At the r2SCAN meta-GGA level, In2AlN3 [#156] shows a lowest q = 0 optical phonon frequency ν_opt (minus sign if imaginary) of 49.89 cm-1.

At the DFT (PBEsol) level, Fe2Co3Ni3 [#99] (+1.5% biaxial strain in the (001) plane) shows an electronic density of states near the Fermi level (within about 0.2 eV) of 0.785 states/eV per atom, a spin polarization near EF of -52.89 %, a maximum atom-resolved spin moment of 2.703 μ_B, a strain energy per atom of 3.739 meV per atom and an average in-plane stress (tensile positive) of 3.847 GPa.

At the SevenNet-0 (machine-learned potential) level, Fe2Co4InPb [#166] shows a lowest q = 0 optical phonon frequency ν_opt (minus sign if imaginary) of 48.14 cm-1.

At the PW91 level, alpha-magnesium antimonide shows a ΔHf of -0.39 eV atom⁻¹. As measured, Mg3Sb2 (P-3m1) has a formation enthalpy of -71.74 kcal/mol (α, 298 K).

According to DFT-LDA, K5AgS3 [P-62m] (remark: doubtful) has a directionally averaged hole effective mass (harmonic mean) of 3.889 m_0.

According to PBE+U, CsNiW2O8 [P-3m1] has a ΔHf of -1.87 eV atom⁻¹.

At the AM05 level, BiP3 [R-3m] (at 2 GPa) shows an electronic density of states near the Fermi level (within about 0.2 eV) of 0.293 states/eV per atom.

At the DFT (PBE) level, rock salt magnesium oxide (+0.75% uniaxial strain along [110]) shows a CBM effective mass of 0.34 m_0.

At the DFT (PBE) level, Pb2SnTiO6 [I4/m] (+2% biaxial strain in the (100) plane, other dimensions held) shows an average in-plane stress (tensile positive) of 6.525 GPa.

At the r2SCAN meta-GGA level, a sheet of TiSiTe (on the lattice of ZrSiTe) shows a lowest q = 0 optical phonon frequency ν_opt (minus sign if imaginary) of 63.55 cm-1.

At the rev-vdW-DF2 level, PbZnSSe [#156] shows a directionally averaged hole effective mass (harmonic mean) of 0.208 m_0.

According to PBE+D3(BJ), SnSSe [#156] has a calculated direct gap Eg,dir of 0.911 eV.

According to SCAN, C14 Laves phase HfCr2 has an electronic density of states near the Fermi level (within about 0.4 eV) of 0.822 states/eV per atom.

According to DFT (PBEsol), InGaAlN3 [Cc] has an average volume per atom of 12.3 Å^3/atom.

According to HSE06 hybrid DFT, B1 barium sulfide (+1% uniaxial strain along [001]) has a calculated VBM–CBM gap of 3.15 eV. When unstrained BaS (Fm-3m) is measured, the band gap is 4.0 eV.

According to DFT (PBEsol), a sheet of TiZrPTe2 (+1.2% uniaxial strain in its plane, at right angles to a shortest lattice vector) has a calculated VBM–CBM gap of 0.00 eV.

At the r2SCAN meta-GGA level, V2ZrSi2 [I4/mmm] shows an electronic density of states near the Fermi level (within about 0.2 eV) of 0.467 states/eV per atom.

According to DFT (PBE), Mn2SeTe [#166] (+2.4% shear strain between [11-20] and [1-100]) has a maximum atom-resolved spin moment of 4.131 μ_B.

At the CHGNet 0.3.0 (machine-learned potential) level, Nb7Ni6 [R-3m] (+1% biaxial strain in the (0001) plane) shows an average volume per atom of 14.8 Å^3/atom.

At the DFT (PBEsol) level, Zn4InAlO7 [P63/mmc] (remark: doubtful: it includes the strain energy of another functional's geometry) shows a ΔHf of -1.83 eV atom⁻¹.

At the r2SCAN meta-GGA level, LaB6 (lanthanum hexaboride) [#221] (-1% biaxial strain in the (111) plane) shows an electronic density of states near the Fermi level (within about 0.2 eV) of 0.126 states/eV per atom, a strain energy per atom of 2.386 meV per atom and an average in-plane stress (tensile positive) of -3.564 GPa.

According to revPBE, Ti [Fm-3m] has an electronic density of states near the Fermi level (within about 0.2 eV) of 1.720 states/eV per atom and a Fermi velocity averaged over the Fermi surface of 3.354 10⁵ m/s.

According to rVV10, HfSnS4 [#10] has a ΔHf of -1.04 eV atom⁻¹.

According to DFT (PBEsol), CoFe [#166] has a magnetic moment per atom of 1.92 μ_B/atom. In the lab, CoFe (Pm-3m) shows a saturation moment per atom of 2.4 μB (nearly complete atomic order).

According to revPBE, MoTi7N8 [#10] has an electronic density of states near the Fermi level (within about 0.4 eV) of 0.422 states/eV per atom.

At the DFT (PBEsol) level, WB4 (tungsten tetraboride) [#71] shows a compression modulus of 302 GPa. Experiment gives WB4 (hexagonal hP10, P63/mmc) a bulk modulus of 262.5 GPa (single crystal, 295 K, single-crystal X-ray diffraction under pressure to 54 GPa).

According to PBE+D3(BJ), Sc2Sb2SeTe5 [#160] has a ΔHf of -0.72 eV atom⁻¹.

At the DFT-LDA level, S (sulfur) [#152] shows an average volume per atom of 20.8 Å^3/atom. When S (Fddd) is measured, the volume is 25.76 Å³/atom (298 K, diffraction).

According to DFT (PBEsol), 1T-palladium ditelluride (+3.6% biaxial strain in the (0001) plane, other dimensions held) has a calculated VBM–CBM gap of 0.00 eV. When unstrained PdTe2 (C6, P-3m1) is measured, the band gap is 0 eV (a metal, no gap).

According to DFT (PBEsol), MnCo7 [#123] has a cell length a of 3.456 Å, a c-axis lattice parameter of 6.909 Å, a D_calc of 9.406 g/cc and an average nearest-neighbour interatomic distance of 2.440 Å.

At the DFT-LDA level, delta-bismuth oxide [#224] shows an average volume per atom of 16.4 Å^3/atom. Experiment gives it a volume of 16.19 Å³/atom (diffraction).

According to DFT (PBE), Ba2Si (dibarium silicide) [#225] (+1.5% biaxial strain in the (001) plane) has a strain energy per atom of 3.102 meV per atom and an average in-plane stress (tensile positive) of 0.761 GPa.